MnSe (P63/mmc), (10-10) surface, 6.5 Å film by DFT (PBEsol) (remark: not the ground state) => electron work function 4.77 eV
Ga1 Hg1 O4 Sc1 (R3m, No. 160), (11-20) slab, 8.3 Å thick by HSE06 hybrid DFT => CBM depth below vacuum 4.16 eV
Ru, (001)-oriented slab, approximately 9 Å thick, with Pt on the outermost Ru sites by r2SCAN meta-GGA => electron work function 5.40 eV
orthorhombic Ni3Sn2, (100) slab, 7.1 Å thick by MACE-MPA-0 (machine-learned potential) => surface energy σ 1.29 J m-2
Cu1 Na2 O2 (Immm, No. 71), (010) slab, 9.1 Å thick by r2SCAN meta-GGA (remark: doubtful: it includes the strain energy of another functional's geometry) => surface energy σ 0.72 J m-2
B2 NiAl (Pm-3m), (110) surface, 10.2 Å film by DFT (PBEsol) => DOS near EF (about ±0.2 eV) 0.509 states/eV per atom
ordered Cd0.8Hg0.2Te (I-4, No. 82), (100) slab, 5.1 Å thick by PBE0@PBE => computed lowest direct bandgap 3.123 eV; vs expt.: bulk Cd0.8Hg0.2Te (alloy, F-43m): band gap 1.05 eV (300 K, optical transmission)
Ba1 Ga2 H2 (P-3m1, No. 164), Al on the Ga site (Al_Ga), substitution level 1/12 by PET-OMat-S (machine-learned potential) => substitutional energy 0.20 eV
rhombohedral BaTiO3 (R3m) by DFT (PBE) => V/N 13.4 Å³ per atom; vs expt.: volume 12.84 Å³/atom (diffraction)
sinoite (Si2N2O), (110) slab, 4.7 Å thick by PBE0@PBE => ionization potential 8.13 eV
Al5GaSe3S3, sheet by RPBE (remark: doubtful) => ionization potential 5.75 eV
MoTaS2Se2 (P-6m2), neutral Ta-on-Mo antisite, 24-atom cell by PBE+D3(BJ) => mean outward NN displacement Δr around the defect 0.031 Å, largest displacement of a host atom 0.031 Å
Hf1 S1 Se1 (C2/m, No. 12), free-standing 2D crystal, 1 monolayer by HSE06@PBE => CBM depth below vacuum 4.81 eV
monoclinic HfO2 (P21/c), (001) surface, 10.4 Å film by r2SCAN meta-GGA (remark: doubtful: the cells may differ in a second way, such as a distortion that only some of them made, so their differences needn't come from the stated change) => computed E_gap 4.23 eV; vs expt.: bulk HfO2 (monoclinic, P21/c): band gap 5.7 eV
S1 Se5 Zn6 (Cm, No. 8), (010) slab, 18.1 Å thick by DFT (PBE) => ionization potential 5.73 eV
Ir1 Pt1 Si2 (P21/m, No. 11), (010) slab, 5.4 Å thick by DFT (PBE) => electron work function 4.82 eV